Simulation summary

crystal & space group & case & method & remark & result & observed \\
\hline
UO2(H2AsO4)2·H2O & C2/c, no. 15 & - & r2SCAN and r2SCAN+rVV10 & - & high-frequency dielectric constant ε_∞ 3.03; n 1.74; optical birefringence 0.038; sub-gap reflectivity R 0.073; α_el 20.1 Å³ per formula unit; ω_LO,max 3758 1/cm & - \\
lithium metasilicate & Cmc21, no. 36 & - & DFT-r2SCAN & - & rms vibrational amplitude of O in the a direction at 298 K 0.087 angstrom; b-axis RMS displacement of O at 298 K 0.082 angstrom; O c-axis RMS displacement at 298 K 0.084 angstrom & - \\
BiB3O6 & Pca21 & at 300 K & DFT-r2SCAN & - & third- to second-order force ratio F_3/F_2 in percent at classical thermal displacements 10; percent 4-phonon contribution to τ⁻¹ of heat-carrying phonons 7; wave-like tunneling share of κ_L in percent 10 & - \\
AlCaAsO & P63mc, no. 186 & at 600 K & DFT-r2SCAN & - & phonon frequency below which 50% of the heat is carried 80 1/cm; phonon frequency below which 90% of the heat is carried 169 1/cm & - \\
LaLiGe2 & Pnma, no. 62 & - & DFT-r2SCAN & - & Drude plasma energy 2.0 eV; Fermi velocity v_F (rms) 0.38 ×10⁶ m/s; ħω_ln 15 meV; λ-weighted rms phonon frequency √⟨ω²⟩ 19 meV; λ⟨ω²⟩ 99 meV²; phonon energy at which the cumulative electron-phonon coupling λ(ω) reaches half its total 15 meV & - \\
PdK2Se2 & Immm, no. 71 & - & r2SCAN + SOC & The undoped crystal's own electrons and holes change the coefficient by 10 μV/K or more up to 10¹⁹ per cm³ at 900 K, and the second set's often at heavier doping and lower temperature too. Those values, of which some even have their sign reversed, hang on the gap, and on giving electrons and holes the same relaxation time. r2SCAN usually makes a gap too narrow. HSE06 gives these bands a gap of 1.62 eV & Seebeck coefficient S (undoped, DOS scattering, 600 K) -847 μV/K; Seebeck coefficient S (undoped, DOS scattering, 900 K) -592 μV/K & - \\
Ga5Mn2 & P4/mbm, no. 127 & - & DFT-r2SCAN & - & Mn root mean square displacement (1D RMSD) at 0 K 0.042 angstrom; Ga root mean square displacement (1D RMSD) at 0 K 0.043 angstrom & - \\
Hg2P3Cl & C2/c, no. 15 & - & r2SCAN + SOC & - & intrinsic electrical conductivity in the most conductive direction divided by the relaxation time at 900 K 0.0018 ×10¹⁸ per Ω m s; second-highest principal conductivity over scattering time at 900 K without doping 0.0015 ×10¹⁸ per Ω m s; undoped electrical conductivity over relaxation time along the third principal axis at 900 K 0.0013 ×10¹⁸ per Ω m s & - \\
RbPSeS2 & Immm & - & r2SCAN+rVV10 & without LO-TO splitting & top zone-centre optical mode 655 1/cm & - \\
Rb2As3 & Fmmm, no. 69 & - & r2SCAN + SOC & The undoped crystal's own electrons and holes change the coefficient by 10 μV/K or more up to 10¹⁸ per cm³ at 600 K and up to 10¹⁹ at 900 K, and the second set's often at heavier doping and lower temperature too. Those values hang on the gap, and on giving electrons and holes the same relaxation time. r2SCAN usually makes a gap too narrow. HSE06 gives these bands a gap of 0.93 eV & intrinsic a-axis conductivity normalised by the relaxation time τ at 600 K 0.0088 ×10¹⁸ per Ω m s; intrinsic a-axis conductivity normalised by the relaxation time τ at 900 K 0.14 ×10¹⁸ per Ω m s; b-axis electrical conductivity per relaxation time σ/τ of the undoped material at 600 K 0.011 ×10¹⁸ per Ω m s; b-axis electrical conductivity per relaxation time σ/τ of the undoped material at 900 K 0.18 ×10¹⁸ per Ω m s; conductivity-to-relaxation-time ratio (undoped, c direction, 600 K) 0.0076 ×10¹⁸ per Ω m s; conductivity-to-relaxation-time ratio (undoped, c direction, 900 K) 0.095 ×10¹⁸ per Ω m s & - \\
Sn5Ba & P6/mmm, no. 191 & - & PBEsol + SOC & - & electron-phonon coupling strength 0.83; partial λ of the lowest three phonon branches relative to λ_tot 33 %; superconducting critical temperature T_c 3.1 K; superconducting critical temperature T_c (anisotropic calculation) 3.2 K; T_c^McMillan 3.3 K; critical temperature T_c estimated with the Allen–Dynes equation 3.5 K & electron–phonon coupling constant 0.65 (single crystal, by McMillan's formula, McMillan equation with mu* = 0.10), superconducting temperature 4.4 K (roughly, by magnetisation and heat capacity, on a single crystal) \\
half-Heusler ScNiSb & F-43m & - & DFT-r2SCAN & - & Sc root mean square displacement (1D RMSD) at 0 K 0.043 angstrom; Ni root mean square displacement (1D RMSD) at 0 K 0.041 angstrom; Sb root mean square displacement (1D RMSD) at 0 K 0.033 angstrom & - \\